First-principles data

Measurements on InN (F-43m) find a band gap of 0.61 eV (zincblende, direct).
Q: What does HSE06 hybrid DFT give for zinc blende indium nitride?
A: The calculated band gap is 0.37 eV.

Q: What does GGA-PBEsol give for SrZr$_{3}$O$_{6}$ [R32] (external pressure of 15 GPa) (remark: doubtful: the gap is so narrow that the bands may be crossed or inverted)?
A: The calculated band gap is 0.09 eV.

Q: What does rev-vdW-DF2 give for Mo4S5SeTe2 [P3m1] (at 4 GPa)?
A: The calculated band gap is 0.00 eV.

Task: estimate the r²SCAN+rVV10 result for HfPtSe4 [C2/m].
Answer: calculated band gap 0.18 eV

Task: estimate the GGA-PBE result for InGa$_{2}$Al$_{3}$N$_{6}$ [P3m1] (-2.4% biaxial strain parallel to (10-10)).
Answer: calculated band gap 1.34 eV

Task: estimate the RPBE result for BaSrHfSnO$_{6}$ [F-43m].
Answer: calculated band gap 4.22 eV

Task: estimate the GGA-PBEsol result for Au2In2SnSb [Pmm2].
Answer: calculated band gap 0.00 eV

Q: What does HSE06@PBE give for ordered In$_{0.5}$Al$_{0.5}$P$_{0.5}$Sb$_{0.5}$ [R3m]?
A: The calculated band gap is 0.73 eV.

Task: estimate the PW91 result for Li2RhIn [F-43m].
Answer: calculated band gap 0.00 eV

As measured, GaP (P63mc) has a band gap of 2.19 eV (nanostructure, film, 10 K, photoluminescence excitation).
Task: estimate the PBE0 result for 2H-gallium phosphide.
Answer: calculated band gap 2.91 eV

Q: What does GGA-PBE give for ordered Zr$_{0.25}$Ti$_{0.75}$Si$_{0.5}$Ge$_{0.5}$ [Pmm2] (external pressure of 16 GPa)?
A: The calculated band gap is 0.00 eV.

Q: What does vdW-DF-C09 give for ordered Si$_{0.5}$Sn$_{0.5}$ [Cm]?
A: The calculated band gap is 0.00 eV.

Task: estimate the GGA-PBE result for Hf$_{3}$NbFe$_{8}$ [P3m1] (ε_[0001] = +0.8%, uniaxial).
Answer: calculated band gap 0.00 eV

Q: What does vdW-DF2 give for NbTi$_{5}$C$_{2}$N$_{2}$ [C2]?
A: The calculated band gap is 0.00 eV.

Experiment gives GeS0.25Se0.75 (alloy, Pnma) a band gap of 1.27 eV (nanostructure, diffuse reflectance).
Task: estimate the DFT-LDA result for ordered GeS$_{0.25}$Se$_{0.75}$ [Cm] (remark: doubtful: the k-points may have missed a band edge, or a crossing of bands).
Answer: calculated band gap 0.91 eV

Task: estimate the DFT-LDA result for In4TeSe2S [P3m1] (P3m1 order with 0% unlike pairs) (remark: doubtful: the gap is so narrow that the bands may be crossed or inverted).
Answer: calculated band gap 0.05 eV

Task: estimate the GW (G₀W₀@PBE) result for SrCa$_{2}$F$_{6}$ [P-3m1].
Answer: calculated band gap 10.33 eV

Task: estimate the GGA-PBEsol result for Ge$_{6}$STe$_{5}$ [P1] (+0.5% biaxial strain parallel to (001)).
Answer: calculated band gap 0.38 eV

Experiment gives ZnGa2Se4 (I-4) a band gap of 2.2 eV (defect chalcopyrite, 298 K, approximate).
Task: estimate the HSE06@PBE result for defect chalcopyrite zinc gallium selenide [I-4].
Answer: calculated band gap 2.36 eV

Q: What does GGA-PBE give for a sheet of In2SeS (+1.2% biaxial strain in its plane)?
A: The calculated band gap is 1.65 eV.

Q: What does r2SCAN meta-GGA give for HfTiSe4 [I41/amd]?
A: The calculated band gap is 1.06 eV.

Q: What does DFT-LDA give for ordered Ga$_{0.6}$Al$_{0.4}$As$_{0.6}$Sb$_{0.4}$ [I-4m2] (ε_[110] = +1.5%, uniaxial)?
A: The calculated band gap is 0.00 eV.

Task: estimate the GGA-PBE result for ordered SrZr$_{0.5}$Ti$_{0.5}$O$_{3}$ [Fm-3m] (+1% biaxial strain parallel to (111)).
Answer: calculated band gap 2.35 eV

In the lab, Ga0.5In0.5N (alloy, wurtzite, P63mc) shows a band gap of 1.75 eV (film, 295 K, optical absorption).
Task: estimate the GW (G₀W₀@PBE) result for ordered Ga$_{0.5}$In$_{0.5}$N [P-4m2].
Answer: calculated band gap 0.93 eV